First-principles data

Within PBEsol, a sheet of AlSe (+2% biaxial strain in its plane) is found to have a CBM depth below vacuum of 4.0 eV.
FeMg6Ge2 [P-62m] (-4.5% biaxial strain in the (11-20) plane) was studied in LDA, where its D(E) averaged from about 0.2 eV below to about 0.2 eV above E_F equals 0.413 states/eV per atom, its spin polarization P close to the Fermi level equals -21.82 % and its maximum local spin moment equals 2.208 μB.
CaCrIrGe₂ [I4̄m2] was studied in r2SCAN, where its total magnetic moment per atom equals 0.6 μB/atom.
AgZnIn₂ [R3̄m] (+1.2% biaxial strain in the (0001) plane) was studied in PBEsol, where its mean atomic volume equals 20 Å^3/atom.
Within rev-vdW-DF2, CdSb₂S₄ [R3̄m] is found to have a mean atomic volume of 23 Å^3/atom.
Within rev-vdW-DF2, MnTe₅F [P1̄] is found to have an E_f of -0.4 eV/atom.
Within r2SCAN, VMnAl₂ [P4/mmm] (remark: doubtful) is found to have an incompressibility of 126 GPa.
As measured, unstrained Cs2PtI6 (Fm-3m) has a = 11.158 Å (diffraction). Cs₂PtI₆ [Fm3̄m] (+1.5% biaxial strain in the (111) plane) was studied in r2SCAN, where its length of lattice vector a equals 11.65 Å, its crystal density equals 5.131 g/cm³, its mean NN distance equals 3.009 Å, its min. Pt–1NN distance equals 2.702 Å, its maximum first-shell Pt–neighbour separation r_max equals 2.702 Å and its out-of-plane strain ε_⊥ for the (111) orientation equals -0.789 %.
Li₂CdGeSe₂Te₂ [Ama2] was studied in PBEsol, where its E_f equals -0.5 eV/atom.
Within HSE06+D3, Hf₂PdS₆ [P1̄] is found to have a mean atomic volume of 21 Å^3/atom.
Within mBEEF, Hf₃Zr₃AgSb₂ [P6̄2m] is found to have an E_f of -0.5 eV/atom.
Within r2SCAN+D3(BJ), α-NO₂ is found to have a ν_H of 0.218.
Within evGW0@r2SCAN, Ba2ZnO3 [Immm] (+1% uniaxial strain along [100]) is found to have a theoretical minimum direct band gap of 2.103 eV.
SrCuTeO6 [P-31c] (+2.4% biaxial strain in the (0001) plane, other dimensions held) was studied in PBEsol+DMFT, where its long-time d-shell moment in the paramagnet (maximum over sites) equals 0.249 μB, its largest instantaneous d-electron local moment equals 0.971 μB and its quasiparticle mass enhancement factor m*/m_b equals 1.254.
UPdSb₂ [P4/nmm] (+3% biaxial strain in the (001) plane) was studied in MS-PBEl, where its total magnetic moment per atom equals 0.0 μB/atom.
Within PBEsol, Cd₂Mg₃S₃Se₂ [Imm2] (-1.6% biaxial strain in the (010) plane) is found to have a direction-averaged hole mass m_h (harmonic mean) of 0.464 m_e, an E_strain of 3.345 meV atom⁻¹ and a ⟨σ_∥⟩ (tension positive) of -1.265 GPa.
Within HSE06, Ta₃V₇FeAl [P3m1] is found to have a D(E) averaged from about 0.4 eV below to about 0.4 eV above E_F of 0.716 states/eV per atom.
Pd2In3 [P-3m1] (+1.2% biaxial strain in the (0001) plane) was studied in CHGNet 0.3.0 (machine-learned potential), where its E_strain equals 0.927 meV atom⁻¹ and its ⟨σ_∥⟩ (tension positive) equals 0.702 GPa.
LaScCu₂Ni₂ [P3̄m1] was studied in HSE06 (remark: doubtful: it includes the strain energy of another functional's geometry), where its E_f equals -0.3 eV/atom.
Within MS0, Ba₃FeRuO₈ [R3m] is found to have a D(E) averaged from about 0.4 eV below to about 0.4 eV above E_F of 0.419 states/eV per atom, a spin polarization P close to the Fermi level of -70.00 % and a maximum local spin moment of 0.878 μB.
Experiment gives RbBr (NaCl structure, Fm-3m) a band gap of 7.51 eV. Within LDA, RbBr [R3m] is found to have a theoretical minimum direct band gap of 4.171 eV.
Nb₈Si [I4/mmm] was studied in MACE-MPA-0 (machine-learned potential) (remark: without LO-TO splitting), where its maximum zone-center phonon frequency (no LO-TO splitting) equals 309 1/cm.
AuInGeSe₂S₂ [C2] (-0.8% uniaxial strain along [100]) was studied in HSE06, where its m_e* equals 0.17 m_e.
Pt₂In [P6₃/mmc] was studied in r2SCAN, where its D(E) averaged from about 0.2 eV below to about 0.2 eV above E_F equals 0.267 states/eV per atom.
Within r2SCAN, Ba₃Ag₃Cd₂InGe₆ [F222] (+1.12% shear strain between [010] and [100]) is found to have a D(E) averaged from about 0.4 eV below to about 0.4 eV above E_F of 0.246 states/eV per atom, an E_strain of 0.391 meV atom⁻¹ and a shearing stress (τ) of 0.462 GPa.
In the lab, unstrained C10H12N2O8S2 (P-1) shows a volume of 10.53 Å³/atom (diffraction). Within PET-OMat-S+D3(BJ) (machine-learned potential), C₁₀H₁₂N₂O₈S₂ [P1̄] (+2% biaxial strain in the (001) plane) is found to have a mean atomic volume of 10 Å^3/atom.
Ti₂MnFe [P4/mmm] (P4/mmm order with 67% unlike pairs) was studied in r2SCAN (remark: doubtful), where its D(E) averaged from about 0.4 eV below to about 0.4 eV above E_F equals 0.693 states/eV per atom, its spin polarization P close to the Fermi level equals -62.51 %, its maximum local spin moment equals 1.298 μB, its local orbital moment on the most magnetic species equals 0.020 μB and its energy relative to the Fm3̄m ordering equals -6.868 meV atom⁻¹.
Within PBEsol, TiVFeCo [F4̄3m] (-0.8% biaxial strain in the (001) plane) is found to have a mean atomic volume of 12 Å^3/atom.
Within LDA, ordered Ta₀.₇₅Nb₀.₂₅C [Fmm2] is found to have a D(E) averaged from about 0.2 eV below to about 0.2 eV above E_F of 0.830 states/eV per atom.
When ThRhSb (F-43m) is measured, a = 6.663 Å (MgAgAs type). ThRhSb [F4̄3m] was studied in r2SCAN, where its length of lattice vector a equals 6.705 Å, its crystal density equals 10.06 g/cm³ and its mean NN distance equals 2.903 Å.
Within PET-OMat-S (machine-learned potential), InGaSbAs [Cm] is found to have an E_f of -0.2 eV/atom.
Within PBEsol, CoB₂PbO₆ [R3̄] (remark: doubtful: the run may have ended in a false, metastable or unconverged electronic or spin state) is found to have a total magnetic moment per atom of 0.3 μB/atom.